Calculations on NbTaCN in Cm with PBE yield a lattice constant a of 7.738 Å, a lattice constant b of 3.003 Å, a lattice constant c of 5.199 Å, a density of 11.11 g/cm³, a mean distance to the nearest neighbour of 2.231 Å and a β of the conventional cell of 132.1 °.
With r2SCAN, we obtain for AlInSc4N6 in C2/m a lattice constant a of 16.24 Å, a lattice constant b of 3.167 Å, a lattice constant c of 5.492 Å, a density of 5.060 g/cm³, a mean distance to the nearest neighbour of 2.184 Å and a mean distance from In to its 6 nearest neighbours of 2.270 Å.
Experiment gives AlPt (P213) a density of 12.8 g/cm³ (X-ray). With PBEsol, we obtain for AlPt in P4/mmm a lattice constant a of 3.192 Å, a lattice constant c of 2.814 Å, a density of 12.86 g/cm³, a mean distance to the nearest neighbour of 2.660 Å and a shortest distance between two atoms of 2.660 Å.
Calculations on HfSSe in P21/m with r2SCAN+D3(BJ) yield a lattice constant a of 6.087 Å, a lattice constant b of 3.682 Å and a lattice constant c of 6.372 Å.
With r2SCAN, we obtain for Al2InAs3 in P3m1 a lattice constant a of 4.112 Å, a lattice constant c of 10.10 Å, a density of 4.421 g/cm³, a mean distance to the nearest neighbour of 2.481 Å and a shortest distance between two atoms of 2.441 Å.
With r2SCAN, we obtain for a Hf_Ti center in AlTaTiC in P-3m1 (on 1 of 8 sublattice sites) a lattice constant a of 3.081 Å, a lattice constant c of 13.88 Å, a mean distance from the doped site to its 3 nearest neighbours of 2.204 Å and a change in volume per atom of 1.153 %.
With LDA, we obtain for Cd substituting for Na in Na2Au in I4/mcm (1 in 16) a lattice constant a of 7.079 Å, a lattice constant c of 5.451 Å, a mean distance from the doped site to its 15 nearest neighbours of 3.360 Å and a change in volume per atom of -1.723 %.
Calculations on Sn substituting for P in zinc-blende GaP in F-43m (1 in 16) with PBEsol yield a lattice constant a of 5.476 Å, a mean distance from the doped site to its 4 nearest neighbours of 2.538 Å and a change in volume per atom of 2.269 %.
Calculations on AuAgK4Sb2 in C2/m with PBE yield a lattice constant a of 8.166 Å, a lattice constant b of 10.61 Å and a lattice constant c of 6.471 Å.
When BaS (Fm-3m) is measured, a = 6.37 Å (face-centered cubic) and the density is 4.3 g/cm³ (cubic, 293 K). Calculations on rock-salt BaS with PBE yield a lattice constant a of 6.456 Å, a density of 4.181 g/cm³, a mean distance to the nearest neighbour of 3.228 Å and a mean distance from Ba to its 6 nearest neighbours of 3.228 Å.
With r2SCAN, we obtain for ordered Ta0.5Nb1.5VN3 in P3m1 a lattice constant a of 2.891 Å and a lattice constant c of 16.80 Å.
With PBE, we obtain for a Ga_Si center in ordered Hf0.5Zr0.5SiSe0.75S0.25 in Cm (on 1 of 16 sublattice sites) a lattice constant a of 7.216 Å, a lattice constant b of 7.222 Å, a lattice constant c of 9.108 Å, a mean distance from the doped site to its 8 nearest neighbours of 2.706 Å and a change in volume per atom of 0.305 %.
Calculations on SnSi2C3 in I-4m2 with PBEsol yield a lattice constant a of 3.232 Å and a lattice constant c of 13.82 Å.
Calculations on a F_O center (site 5 of 5) in ordered PbHf0.5Ti0.5O3 in Pmm2 (dopant: F, 8.33%) with PBEsol yield a lattice constant a of 4.060 Å, a lattice constant b of 7.999 Å, a lattice constant c of 4.159 Å, a mean distance from the doped site to its nearest neighbour of 2.075 Å and a change in volume per atom of 0.526 %.
In the lab, TaAlO4 (C2/m) shows a = 12.135, b = 3.776, c = 6.449 Å (database entry for the structure in Z. Anorg. Allg. Chem. 596, on the paper's own axes). In the lab, TaAlO4 (alumotantite, Pbcn) shows a density of 7.47 g/cm³. Calculations on TaAlO4 in C2/m with PBE yield a lattice constant a of 12.24 Å, a lattice constant b of 3.803 Å, a lattice constant c of 6.505 Å, a density of 6.261 g/cm³, a mean distance to the nearest neighbour of 1.876 Å and a β of the conventional cell of 107.7 °.
With r2SCAN, we obtain for an As_Te center in ordered MgSe0.5Te0.5 in Pmn21 (on 1 of 8 sublattice sites) a lattice constant a of 4.285 Å, a lattice constant b of 7.694 Å, a lattice constant c of 7.112 Å, a mean distance from the doped site to its 4 nearest neighbours of 2.627 Å and a change in volume per atom of -1.352 %.
With r2SCAN, we obtain for AgAlAs2P2 in C2 a lattice constant a of 10.29 Å, a lattice constant b of 4.364 Å and a lattice constant c of 7.291 Å.
Calculations on TlCl in Cmcm with r2SCAN yield a lattice constant a of 4.229 Å, a lattice constant b of 12.12 Å and a lattice constant c of 4.779 Å.
Calculations on Ge substituting for As (site 7 of 7) in SbAs7 in Pm (1 in 28) with PBE+D3(BJ) yield a lattice constant a of 6.644 Å, a lattice constant b of 3.836 Å, a lattice constant c of 7.264 Å, a mean distance from the doped site to its 3 nearest neighbours of 2.566 Å and a change in volume per atom of 0.086 %.
Calculations on an O_N center (next to 3 Sc and 3 Y) in AlScYN3 in P3m1 (on 1 of 12 sublattice sites) with PBE yield a lattice constant a of 3.195 Å, a lattice constant c of 7.791 Å, a mean distance from the doped site to its 6 nearest neighbours of 2.336 Å and a change in volume per atom of -0.686 %.
With r2SCAN+D3(BJ), we obtain for ordered W0.5Mo0.5S2 in Pmma a lattice constant a of 12.36 Å, a lattice constant b of 3.170 Å and a lattice constant c of 5.491 Å.
With r2SCAN, we obtain for an In_Cd center (site 2 of 2) in Cd2MgS3 in P63mc (on 1 of 12 sublattice sites) a lattice constant a of 4.123 Å, a lattice constant c of 20.17 Å, a mean distance from the doped site to its 4 nearest neighbours of 2.634 Å and a change in volume per atom of 1.008 %.
Calculations on a Fe_Cr center (7-fold site) in Cr5Te8 in C2/m (on 1 of 10 sublattice sites) with LDA yield a lattice constant a of 11.12 Å, a lattice constant b of 7.677 Å, a lattice constant c of 8.675 Å, a mean distance from the doped site to its 7 nearest neighbours of 2.586 Å and a change in volume per atom of -1.409 %.
With PBEsol, we obtain for Pd3Ir in P21/m a lattice constant a of 5.474 Å, a lattice constant b of 3.863 Å, a lattice constant c of 6.094 Å, a density of 14.74 g/cm³, a mean distance to the nearest neighbour of 2.679 Å and a β of the conventional cell of 116.6 °.
When WP (MnP-type, Pnma) is measured, the density is 12.3 g/cm³. Calculations on WP in I41md with PBEsol yield a lattice constant a of 3.211 Å, a lattice constant c of 11.11 Å, a density of 12.45 g/cm³, a mean distance to the nearest neighbour of 2.448 Å and a shortest distance between two atoms of 2.448 Å.
Calculations on an Au_Zn center in Zn2SrP2 in P-3m1 (on 1 of 12 sublattice sites) with r2SCAN yield a lattice constant a of 4.083 Å, a lattice constant c of 7.142 Å, a mean distance from the doped site to its 4 nearest neighbours of 2.576 Å and a change in volume per atom of 0.552 %.
With PBE, we obtain for ordered Hf0.5Zr0.5O2 in P21/m a lattice constant a of 6.379 Å, a lattice constant b of 3.613 Å, a lattice constant c of 6.383 Å, a density of 8.075 g/cm³, a mean distance to the nearest neighbour of 2.075 Å and a β of the conventional cell of 111.1 °.
Calculations on Al3PAs2 in I-4m2 with PBEsol yield a lattice constant a of 3.971 Å, a lattice constant c of 16.83 Å, a density of 3.276 g/cm³, a mean distance to the nearest neighbour of 2.422 Å and a shortest distance between two atoms of 2.393 Å.
With PBEsol, we obtain for cubic In2Ge2O7 a lattice constant a of 9.766 Å.
Experimentally, unstrained NbP (I41md) has a = 3.331, c = 11.365 Å. With PBEsol, we obtain for NbP in I41md ((001) biaxial strain, ε_∥ = +1%) a lattice constant a of 3.354 Å and a lattice constant c of 11.20 Å.
With rev-vdW-DF2, we obtain for a vanadium dopant on a W site in 2H-WTe2 (on 1 of 8 sublattice sites) a lattice constant a of 3.544 Å, a lattice constant c of 13.99 Å, a mean distance from the doped site to its 6 nearest neighbours of 2.691 Å and a change in volume per atom of -0.450 %.
With PBEsol, we obtain for an As_Si center (4-fold site) in PbGeCSi in P3m1 (biaxial ε_∥ = -2.4% on (0001), 12.5% As) a lattice constant a of 3.727 Å, a lattice constant c of 12.71 Å, a mean distance from the doped site to its 4 nearest neighbours of 2.441 Å and a change in volume per atom of 0.751 %.